We ran HSEsol on Ga2ZrSe4 in P3m1 and found that its atomic volume is 26 Å³/atom.

We ran r2SCAN on Er2Mg11Si in P4/nmm (remark: 4f moments left out) and found that its magnetic moment is 0.0 Bohr magnetons per atom.

When Tl2PuO4 in Pbam is calculated with r2SCAN, the compression modulus is 39 GPa.

When intermetallic Ta<sub>3</sub>Au in P4/nmm (spin-restricted) is calculated with r2SCAN, the atomic volume is 18 Å³/atom. When Ta3Au (Pm-3n) is measured, the volume is 17.78 Å³/atom (diffraction).

We ran RPBE on the intermetallic LiRhCdSn (111) surface in F-43m (remark: on the Cd side of (111), next to Rh) and found that its RPBE dissociative adsorption energy of H<sub>2</sub> (adjacent fragments) is -0.13 eV.

When NaMgSc8N9 in R3m (no spin) is calculated with r2SCAN, the atomic volume is 12 Å³/atom.

We ran HSE06+MBD (on r2SCAN+rVV10's structures) on As<sub>2</sub>Te<sub>3</sub> (arsenic telluride) in P-31c (scheme: MBD, parts: layers) and found that its exfoliation energy from HSE06 with many-body dispersion is 11.2 meV/Å².

When Al<sub>7</sub>Ge<sub>33</sub> (aluminum germanide) in P-3 is calculated with r2SCAN, the density ρ is 4.80 g cm⁻³, the E<sub>hull</sub> (compound itself excluded from the hull) is 53 meV/atom, the energy of cohesion is 3.78 eV/atom and the D(E<sub>F</sub>) is 0.12 per eV per atom.

We ran r2SCAN on Ti<sub>2</sub>MoSi (titanium molybdenum silicide) in F-43m and found that its atomic volume is 15 Å³/atom.

We ran r2SCAN+rVV10 on Li<sub>2</sub>MgBr<sub>4</sub> (lithium magnesium bromide) in Fmmm and found that its shear modulus μ is 19 GPa and its elastic modulus is 47 GPa.

When the intermetallic Nb<sub>3</sub>Au (001) surface in P4/nmm is calculated with r2SCAN (remark: on (001), next to Au), the H<sub>2</sub>O dissociation barrier starting from the gas-phase molecule at the r2SCAN level is 0.97 eV, the energy barrier for H<sub>2</sub>O dissociation from the molecularly adsorbed state (r²SCAN) is 1.27 eV and the r2SCAN transition-state energy for H<sub>2</sub>O dissociation is 0.97 eV.

When CuHgBe<sub>2</sub>InTe<sub>5</sub> in C222<sub>1</sub> is calculated with HSE06, the magnetic moment is 0.0 Bohr magnetons per atom.

We ran r2SCAN on KPd<sub>8</sub>Se<sub>4</sub>Br<sub>8</sub> in P-4m2 and found that its density ρ is 5.31 g cm⁻³, its E<sub>hull</sub> (compound itself excluded from the hull) is 17 meV/atom, its energy of cohesion is 3.13 eV/atom and its D(E<sub>F</sub>) is 0.31 per eV per atom.

When RbNbB<sub>2</sub>O<sub>6</sub> in Pna2<sub>1</sub> is calculated with r2SCAN, the compression modulus is 35 GPa.

When Ce<sub>6</sub>Cu<sub>2</sub>ZrO<sub>16</sub> (cerium copper zirconium oxide) in Fddd is calculated with r2SCAN+U, the calculated band gap is 1.6 eV.

We ran PBEsol on Nd<sub>5</sub>NSe<sub>4</sub> in C2/m and found that its shear modulus μ is 47 GPa and its elastic modulus is 119 GPa.

When BaSc<sub>8</sub>As<sub>4</sub>Se<sub>6</sub> in P2/m is calculated with r2SCAN, the specific surface energy of the easiest face in its most favourable termination is 0.49 J/m2 and the electron work function for the energetically most favorable surface orientation and termination is 0.81 eV.

We ran r2SCAN+rVV10 on ordered SnSe<sub>0.75</sub>S<sub>0.25</sub> in Pm and found that its compression modulus is 31 GPa.

We ran r2SCAN+rVV10 on the (001) surface of Ta2WMo2O14 in C2/m and found that its IE (semilocal DFT) is 8.89 eV and its χ (semilocal DFT) is 6.46 eV.

When LiLa<sub>3</sub>Ta<sub>2</sub>O<sub>8</sub>F<sub>4</sub> in I4<sub>1</sub>/a is calculated with HSE06, the calculated band gap is 6.6 eV.

When Rb<sub>13</sub>Ag<sub>2</sub>P<sub>5</sub> (rubidium silver phosphide) in P6<sub>3</sub>/mmc (temperature: 300, doping: 20) is calculated with r2SCAN, the complexity factor (n-type, 10²⁰ carriers/cm³, 300 K) is 0.3, the n-type PF_best/PF_worst at 300 K and the optimal doping for the best axis is 1.3, the Fermi surface complexity factor at 300 K for a hole concentration of 10²⁰ cm⁻³ is 1.0 and the ratio of the maximum p-type power factor along the best axis to the worst-axis power factor at the same carrier concentration and 300 K is 8.7.

When Hf<sub>9</sub>Si<sub>8</sub>N<sub>16</sub> in P-62m is calculated with r2SCAN, the density ρ is 8.28 g cm⁻³, the E<sub>hull</sub> (compound itself excluded from the hull) is 121 meV/atom, the energy of cohesion is 6.60 eV/atom and the D(E<sub>F</sub>) is 0.06 per eV per atom.

We ran r2SCAN on W<sub>5</sub>Ge<sub>3</sub> (tungsten germanide) in I4/mcm and found that its atomic volume is 15 Å³/atom.

When Mn2YSi2 in I4/mmm is calculated with SCAN, the atomic volume is 16 Å³/atom.

We ran the study of adsorption in HSE06+D4 (starting from r2SCAN+rVV10's structures) on the half-Heusler HfPtSn (100) surface (slab: large) and found that its energy of adsorption of CO from the D4-corrected HSE06 hybrid functional is -1.84 eV.

When HfZrBeGe<sub>3</sub>Se in P4/nmm is calculated with r2SCAN, the density ρ is 8.00 g cm⁻³ and the D(E<sub>F</sub>) is 0.13 per eV per atom.

When Mg<sub>8</sub>MoSn<sub>7</sub>Sb<sub>16</sub> (magnesium molybdenum tin antimonide) in P-4 is calculated with r2SCAN+rVV10, the density ρ is 4.69 g cm⁻³, the E<sub>hull</sub> (compound itself excluded from the hull) is 96 meV/atom and the energy of cohesion is 2.92 eV/atom.

We ran r2SCAN on the NiSeS (001) surface in Imma (spin-restricted) and found that its surface energy is 0.5 J/m2.

We ran r2SCAN+rVV10 on Cs<sub>2</sub>Ge<sub>2</sub>SiO<sub>7</sub> in Cc and found that its shear modulus μ is 25 GPa and its elastic modulus is 66 GPa.

When the Heusler Rh<sub>2</sub>MnGe (111) surface in Fm-3m is calculated with r2SCAN, the surface energy is 1.9 J/m2.

We ran r2SCAN on the (20-1) surface plane of ZnHf<sub>6</sub>N<sub>3</sub> (zinc hafnium nitride) in P2<sub>1</sub>/m and found that its surface energy is 1.7 J/m2.

When ZnTe<sub>2</sub>O<sub>6</sub> in Pbcn is calculated with HSE06, the calculated smallest direct band-gap energy E<sub>g</sub>,dir is 4.18 eV, the calculated band gap with SOC is 4.04 eV, the density ρ is 5.50 g cm⁻³ and the E<sub>hull</sub> (compound itself excluded from the hull) is 23 meV/atom.